Computed values

According to DFT (PBEsol), the (10-10) surface of wurtzite InP (P63mc) (14.6 Å film) has an ionization potential of 5.13 eV. Experimentally, InP (F-43m) has an ionisation energy of 5.7 eV (sum of gap and electron affinity).

At the DFT (PBEsol) level, the (11-20) surface of LiPd (P-6m2) (9.6 Å film) (remark: doubtful) shows a density of states within about 0.2 eV of the Fermi level of 0.396 states/eV per atom.

According to DFT (PBEsol), Al substituting for Si (AlSi) in Ir7Sc4Si6 (Im-3m, cubic) (1/12 substitution) (remark: doubtful: it includes the strain energy of another functional's geometry) has a substitution energy of 0.74 eV.

According to DFT (r2SCAN), the (001) IrTiSi2 surface (P21/m, monoclinic) (t_film = 18.1 Å) has a density of states within about 0.2 eV of the Fermi level of 0.477 states/eV per atom.

According to AM05, a neutral Y antisite on the Pd site (YPd) (site 2 of 3) in Pd4Y3 (R-3, rhombohedral) (periodic cell with 28 atoms) has a density of states within about 0.4 eV of the Fermi level of 0.591 states/eV per atom.

According to revPBE, Sb substituting for Mg (next to 1 S and 3 Se) in Mg3SSeTe (P3m1) (1 in 12) (remark: doubtful: it includes the strain energy of another functional's geometry) has a substitution energy of 3.66 eV.

At the r2SCAN+D3(BJ) level, Sn2S3Se (Cm) shows a calculated band gap of 1.41 eV.

At the PET-OMAD-S (machine-learned potential) level, the (100) surface of TiNbGe2 (Cmmm) (5.4 Å film) shows a surface energy of 1.90 J/m².

According to rVV10, P substituting for Se (PSe) in ordered In0.5Ga0.5S0.5Se0.5 (P-6m2, hexagonal) (1/8 substitution) (remark: doubtful: the moment doesn't fit the electron count, so bands are partly filled on this k-mesh) has a net spin moment of the cell of 0.556 μB and a largest spin moment on one atom of 0.067 μB.

According to DFT (PBE), the (100) ZrSiS surface (P4/nmm, tetragonal) (t_film = 5.3 Å) has a work function of 4.34 eV.

According to DFT (PBEsol), a neutral Zn vacancy (VZn) in ZnCuO2 (P3m1, trigonal) (periodic cell with 36 atoms) has a density of states within about 0.4 eV of the Fermi level of 0.795 states/eV per atom.

According to DFT (PBE), a neutral Cd vacancy in spinel CdAl2O4 (Fd-3m) (28-atom cell) has a net spin moment of the cell of 2 μB and a largest spin moment on one atom of 0.377 μB.

At the DFT (PBE) level, Cu substituting for Ni (CuNi) (next to 2 Ni, 2 Pt and 6 Si) in NiPtSi2 (Pmc21, orthorhombic) (Cu doping level: 12.5%) shows a density of states within about 0.4 eV of the Fermi level of 0.306 states/eV per atom.

According to hybrid DFT (HSE06), neutral Cu at an interstitial site (Cu_i) in ordered MoS0.25Te1.75 (P3m1, trigonal) (periodic cell with 36 atoms) (remark: doubtful) has a net spin moment of the cell of 0.500 μB and a largest spin moment on one atom of 0.221 μB.

According to r2SCAN+rVV10, Fe substituting for In (FeIn) in ordered Sc0.5In0.5N (R-3m, rhombohedral) (1/8 substitution) (remark: doubtful) has a calculated widest gap near the Fermi level of 0.701 eV.

At the HSE06@PBE level, a 2D sheet of α-GeS (2 monolayers) shows a calculated smallest direct gap of 2.148 eV. In the lab, bulk GeS (Pnma) shows a smallest direct gap of 1.6 eV (single crystal, room-temperature absorption).

At the AM05 level, S substituting for C (next to 3 Nb and 3 Ti) in Ti3NbAl2C2 (P3m1) (1 in 8) shows a density of states within about 0.4 eV of the Fermi level of 0.407 states/eV per atom.

At the hybrid DFT (HSE06) level, Be substituting for B (BeB) in zinc-blende BP (F-43m, cubic) (1/27 substitution) shows a calculated widest gap near the Fermi level of 1.804 eV and a calculated gap between filled and empty levels of 0.000 eV. When undoped BP (F-43m) is measured, the band gap is 2.0 eV (300 K).

At the hybrid DFT (HSE06) level, a 2D sheet of BN (P-6m2, hexagonal) (4 monolayers) shows a calculated smallest direct gap of 5.815 eV. Experimentally, BN (hexagonal (layered), P63/mmc) has a smallest direct gap of 6.42 eV (film, 300 K, photocurrent excitation spectroscopy).

At the DFT (r2SCAN) level, Sn3Ge2SiN8 (Pm) shows a lattice constant a of 8.297 Å, a lattice constant b of 3.215 Å, a lattice constant c of 8.324 Å and a β of the conventional cell of 118.3 °.

According to HSEsol, the (11-20) surface of wurtzite InN (P63mc) (3.6 Å film) has a calculated smallest direct gap of 2.116 eV. Experimentally, bulk InN (wurtzite, P63mc) has a band gap of 0.69 eV (0 K).

At the r2SCAN+D3(BJ) level, ordered Zn0.25Cd0.75Te0.25Se0.75 (R3m, rhombohedral) shows a volume of 28.2 Å³ per atom.

According to DFT (PBEsol), V substituting for Hf in HfFe2 (Fd-3m) (1 in 8) (remark: doubtful) has a lattice constant a of 6.842 Å, a mean distance from the doped site to its 16 nearest neighbours of 2.841 Å and a change in volume per atom of -1.839 %.

According to DFT (PBEsol), SnBa3O5 (I4/mcm, tetragonal) has a mean electron mass of 0.42 electron masses.

At the DFT (PBEsol) level, the (010) ordered W0.5Mo0.5Si2 surface (P21/m, monoclinic) (t_film = 9.0 Å) shows a mean distance to the nearest neighbour of 2.528 Å, a distance between the film's outermost nuclei of 6.862 Å and a shortest distance between two atoms of 2.498 Å.

At the r2SCAN+D3(BJ) level, a 2D sheet of CdPSe3 (R-3, rhombohedral) (2 monolayers) shows a calculated smallest direct gap of 2.083 eV.

According to DFT (PBEsol), the (11-20) ordered PbS0.5Se0.5 surface (P3m1, trigonal) (t_film = 8.4 Å) has a calculated smallest direct gap of 1.014 eV. In experiments on bulk PbS0.5Se0.5 (alloy, Fm-3m), the band gap is 0.33 eV (300 K).

At the DFT (PBE) level, a neutral Ta vacancy (VTa) in Al5TaTi2 (P4/mmm, tetragonal) (periodic cell with 32 atoms) shows a density of states within about 0.4 eV of the Fermi level of 0.595 states/eV per atom.

At the PBE+D3(BJ) level, a sheet of Pt2STe (R3m) (3 layers) shows a density of states within about 0.2 eV of the Fermi level of 0.528 states/eV per atom.

At the DFT (PBE) level, a neutral Sc interstitial (Sc_i) in cubic Sc2O3 (Ia-3, cubic) (periodic cell with 40 atoms) shows a largest spin moment on one atom of 0.228 μB.

At the PBE+D3(BJ) level, the (001) surface of clinopyroxene MgGeO3 (C2/c) (7.7 Å film) shows an ionization potential of 6.48 eV.

At the DFT (PBE) level, Sb substituting for Te (SbTe) in ordered Cd0.5Hg0.5S0.5Te0.5 (R3m, rhombohedral) (1/7 substitution) (remark: doubtful) shows a net spin moment of the cell of 0.232 μB and a largest spin moment on one atom of 0.095 μB.